Calculated properties

According to PBEsol, body-centered cubic niobium has an electronic density of states near the Fermi level (within about 0.2 eV) of 1.467 states/eV per atom and an average Fermi velocity of 5.761 10⁵ m/s.

According to LDA, Mo1 N2 W1 (P-6m2) (using the CrWN2 cell parameters) has an electronic density of states near the Fermi level (within about 0.2 eV) of 0.440 states/eV per atom and an average Fermi velocity of 7.272 10⁵ m/s.

At the PBE level, Au1 Hf2 (I4/mmm) (biaxially strained by -0.75% in the (001) plane) shows an electronic density of states near the Fermi level (within about 0.2 eV) of 0.360 states/eV per atom, an average Fermi velocity of 5.006 10⁵ m/s, a ΔE vs. the undeformed cell of 1.132 meV per atom and a mean in-plane normal stress in the tension-positive convention of -1.147 GPa.

At the r2SCAN level, Cr1 Mo2 N4 Ta1 (P-6m2) shows an electronic density of states near the Fermi level (within about 0.2 eV) of 0.464 states/eV per atom.

According to PBE, C1 N1 Ta1 W1 (R3m) (using the TaNbCN cell parameters) has an electronic density of states near the Fermi level (within about 0.2 eV) of 0.319 states/eV per atom and an average Fermi velocity of 6.628 10⁵ m/s.

According to PBEsol, B2 iron monoaluminide has an electronic density of states near the Fermi level (within about 0.2 eV) of 1.075 states/eV per atom, an average Fermi velocity of 3.248 10⁵ m/s, a near-EF spin polarization of -72.15 %, a maximum atom-resolved spin moment of 0.689 μ_B, a direction-averaged ωp of 5.906 eV and a direction-averaged resistivity scaling figure of merit (ρ0λ) of 5.949 10⁻¹⁶ Ω m². Experimentally, it has an ordered moment of 0 μB (for Fe).

At the LDA level, cobalt monoboride (Pnma) (remark: doubtful) shows an electronic density of states near the Fermi level (within about 0.2 eV) of 0.159 states/eV per atom.

At the LDA+SOC level, As2 F2 O1 Sr2 Ti2 (I4/mmm) shows an electronic density of states near the Fermi level (within about 0.2 eV) of 0.433 states/eV per atom.

According to PBEsol, As3 In3 Mg2 (P4mm) (remark: doubtful) has an electronic density of states near the Fermi level (within about 0.2 eV) of 0.365 states/eV per atom.

At the rev-vdW-DF2 level, Ag1 Ti2 (I4/mmm) (biaxially strained by -1% in the (001) plane) shows an electronic density of states near the Fermi level (within about 0.2 eV) of 0.807 states/eV per atom and an average Fermi velocity of 3.084 10⁵ m/s.

At the LDA level, Fe1 Ni1 (R-3m) shows an electronic density of states near the Fermi level (within about 0.2 eV) of 1.082 states/eV per atom, an average Fermi velocity of 3.219 10⁵ m/s, a near-EF spin polarization of -27.60 % and a maximum atom-resolved spin moment of 2.202 μ_B. In the lab, Fe0.5Ni0.5 (alloy, Fm-3m) shows an ordered moment of 2.6 μB (for Fe, neutron diffraction and magnetometry).

At the rSCAN level, W4Mo3 (Fmm2) (-1% uniaxial strain along [010]) shows an electronic density of states near the Fermi level (within about 0.2 eV) of 0.466 states/eV per atom, a ΔE vs. the undeformed cell of 2.027 meV per atom and an applied uniaxial stress (σ > 0 for tension) of -3.881 GPa.

At the PBEsol level, As2 Mn1 Nb1 (P-3m1) (biaxially strained by -1% in the (0001) plane) shows an electronic density of states near the Fermi level (within about 0.2 eV) of 0.561 states/eV per atom, an average Fermi velocity of 3.010 10⁵ m/s, a near-EF spin polarization of -16.70 %, a maximum atom-resolved spin moment of 2.156 μ_B, a ΔE vs. the undeformed cell of 1.481 meV per atom and a mean in-plane normal stress in the tension-positive convention of -1.400 GPa.

According to LDA, Cd1 F6 Si1 (P4/mmm) has an electronic density of states near the Fermi level (within about 0.2 eV) of 0.082 states/eV per atom.

At the r2SCAN+D3(BJ) level, Hf1 Se4 Ta1 (P-6m2) (using the TaMoSe4 cell parameters) shows an electronic density of states near the Fermi level (within about 0.2 eV) of 0.395 states/eV per atom.

At the r2SCAN level, tetragonal calcium disilicide shows an electronic density of states near the Fermi level (within about 0.2 eV) of 0.240 states/eV per atom.

At the LDA level, Zn2Cu (Fd-3m) shows an electronic density of states near the Fermi level (within about 0.2 eV) of 0.219 states/eV per atom.

At the r2SCAN level, In1 Lu1 Pd1 (P-62m) (biaxially strained by +2% in the (0001) plane) shows an electronic density of states near the Fermi level (within about 0.2 eV) of 0.604 states/eV per atom and a mean in-plane normal stress in the tension-positive convention of 2.442 GPa.

At the WC+SOC level, ZrTaC2 (P4/mmm) shows an electronic density of states near the Fermi level (within about 0.2 eV) of 0.289 states/eV per atom and an average Fermi velocity of 7.307 10⁵ m/s.

At the optB86b-vdW level, C1 Fe3 Sn1 (Pm-3m) (remark: doubtful) shows an electronic density of states near the Fermi level (within about 0.2 eV) of 0.834 states/eV per atom.

At the r2SCAN level, Bi2 Hg1 Si1 (P3m1) (under 4.5 GPa pressure) shows an electronic density of states near the Fermi level (within about 0.2 eV) of 0.465 states/eV per atom and an average Fermi velocity of 5.085 10⁵ m/s.

According to PBE, chromium (Im-3m) (remark: doubtful) has an electronic density of states near the Fermi level (within about 0.2 eV) of 0.706 states/eV per atom and an average Fermi velocity of 5.179 10⁵ m/s.

At the SCAN level, vanadium aluminum carbide MAX phase (biaxially strained by +1% in the (0001) plane) shows an electronic density of states near the Fermi level (within about 0.2 eV) of 0.558 states/eV per atom.

At the WC level, ε-Ti2N (P42/mnm) (-2.4% biaxial strain in the (001) plane) shows an electronic density of states near the Fermi level (within about 0.2 eV) of 0.500 states/eV per atom.

According to PBE, Mo1 Ta1 W2 (P2/m) ((001) in-plane biaxial strain of +2.25%, no out-of-plane cell relaxation) has an electronic density of states near the Fermi level (within about 0.2 eV) of 0.403 states/eV per atom and an average Fermi velocity of 7.150 10⁵ m/s.

At the AM05 level, cubic Pt3Al (biaxially strained by +0.8% in the (001) plane) shows an electronic density of states near the Fermi level (within about 0.2 eV) of 0.695 states/eV per atom and an average Fermi velocity of 3.802 10⁵ m/s.

According to PBE, Ge1 Ni3 Pd3 Si2 (P-6) ((0001) in-plane biaxial strain of +2.4%, no out-of-plane cell relaxation) has an electronic density of states near the Fermi level (within about 0.2 eV) of 0.256 states/eV per atom.

According to PBEsol, Cu1 F1 P1 Pb1 (P4/mmm) has an electronic density of states near the Fermi level (within about 0.2 eV) of 0.185 states/eV per atom, an average Fermi velocity of 10.93 10⁵ m/s, a G_VRH of 31.41 GPa, an E_VRH of 81.63 GPa, an elastic stiffness coefficient c11 of 82.22 GPa and an elastic stiffness coefficient c12 of 42.47 GPa.

According to r2SCAN, Hf2Ti3SiCN3 (Imm2) (at 6 GPa) has an electronic density of states near the Fermi level (within about 0.2 eV) of 0.380 states/eV per atom.

At the PBEsol level, C2 Sc1 Ta1 (R-3m) (biaxially strained by -0.8% in the (0001) plane) shows an electronic density of states near the Fermi level (within about 0.2 eV) of 0.146 states/eV per atom, a ΔE vs. the undeformed cell of 2.513 meV per atom and a mean in-plane normal stress in the tension-positive convention of -4.478 GPa.

At the PBE level, Mo1 Nb1 S3 Se1 (P3m1) (under uniaxial strain of -0.5% in the [1-100] direction) shows an electronic density of states near the Fermi level (within about 0.2 eV) of 0.444 states/eV per atom.

According to LDA, MnVS4 (Cmmm) has an electronic density of states near the Fermi level (within about 0.2 eV) of 0.811 states/eV per atom, a near-EF spin polarization of -13.93 % and a maximum atom-resolved spin moment of 1.235 μ_B.